DFT results

With DFT-PBEsol, we obtain for an Al dopant on a Ga site in Ga4 Ge1 Sb2 Te1 (I4̄2m) (sublattice concentration 1/16) a substitution energy of 0.0 eV.
With DFT (r2SCAN), we obtain for the (100) face of HfCuGe₂ (hafnium copper germanide) (P4/nmm) (thickness t = 7.5 Å) a calculated band gap of 0.0 eV. When bulk HfCuGe2 (P4/nmm) is measured, the band gap is 0 eV (a metal, no gap).
Calculations on a free-standing 2D crystal of TiZrTaSe₆ (titanium zirconium tantalum selenide) (R3) (2-layer slab) with HSE06+D3(BJ) yield a calculated band gap of 0.0 eV.
With DFT-PBEsol, we obtain for Mg6 S4 Se1 Te1 (P1) an electron effective mass of 0.23 electron masses.